Calculated properties

Calculations on CeNi2 (I4/mmm, #139) with DFT (PBE) yield a magnetic moment of 0.00 μB per atom.

With r2SCAN meta-GGA, we obtain for LiMg2TcN4 (Pnma) a formation energy from the elements of -0.69 eV atom⁻¹.

Calculations on Li2MnFeO4 (I-4m2, #119) with r2SCAN+U (remark: the magnetic order is undecided) yield a magnetic moment of 0.00 μB per atom.

Calculations on B2 ZrPd (Pm-3m) with PBEsol, harmonic yield a lowest Γ-point optical phonon frequency (PBEsol, negative if imaginary) of 145 cm⁻¹, a PBEsol maximum zone-center phonon frequency without the nonanalytic term of 145 cm⁻¹, a lowest phonon frequency at cell-doubling q-points (PBEsol, negative if imaginary) of -59 cm⁻¹, a PBEsol frequency of the most unstable phonon mode (negative, or 0 if no mode is imaginary) of -60 cm⁻¹ and a maximum phonon frequency (PBEsol) of 202 cm⁻¹.

Calculations on NaSnBr3 (P63, #173) with r2SCAN+rVV10 yield a minimum optical phonon frequency at q = 0 of 35 cm⁻¹, a highest optical phonon frequency for q → 0 including the nonanalytic term of 204 cm⁻¹ and a mean infrared-active phonon frequency of 69 cm⁻¹.

Calculations on PbAlF5 (P21/m, #11) with a symmetry test for polarity (on r2SCAN's structure) yield a theoretical polarization switching field of 0.0 MV/cm.

With r2SCAN+rVV10, we obtain for MnAs2 (I212121) a conduction-band density of states effective mass of 0.58 mₑ, an electron effective mass in the lightest direction of 0.26 mₑ, an electron effective mass in the heaviest direction of 0.98 mₑ, an interband spacing to the next-higher band at the electron band edge of 0.39 eV, a DOS effective mass md* for holes of 0.76 mₑ and a mh* along the lightest direction of 0.38 mₑ.

With r2SCAN+rVV10, we obtain for LaPS4 (P21/c) a density of 3.58 g/cc, an energy relative to competing phases of 64 meV/atom and a cohesive energy of the solid of 4.61 eV atom⁻¹.

Calculations on Zr2BC2 (I4/mmm, #139) with r2SCAN, from the optical spectrum yield a free-carrier plasma energy of 5.52 eV.

With r2SCAN meta-GGA, we obtain for AcBiO2Se (I4mm) (remark: without LO-TO splitting) a highest phonon wavenumber at q = 0 (without LO–TO splitting) of 416 cm⁻¹.

Calculations on ScSBr (Cmcm) with r2SCAN with independent particles and HSE06's gap, where absorption reaches 1 per μm (remark: by direct transitions alone, 0.17 eV above the indirect gap) yield an E(α = 1 μm⁻¹) of 3.39 eV.

With r2SCAN meta-GGA, we obtain for CuNi3O4 (Cmmm, #65) a density of 6.88 g/cc and a cohesive energy of the solid of 4.68 eV atom⁻¹.

Calculations on CaNi2Si2 (I4/mmm, #139) with r2SCAN meta-GGA yield a polarised reflectance contrast ΔR at 532 nm of 24 points.

With HSE06 hybrid DFT, we obtain for Li2CaSiO4 (I-42m, #121) a theoretical bandgap energy of 7.22 eV.

Calculations on BiPO4 (P3221) with r2SCAN+rVV10 yield an average volume per atom of 15.0 Å³ per atom. In the lab, it shows a volume of 15.08 Å³/atom (diffraction).

Calculations on skutterudite RhAs3 with r2SCAN+rVV10 yield a magnetic moment of 0.00 μB per atom.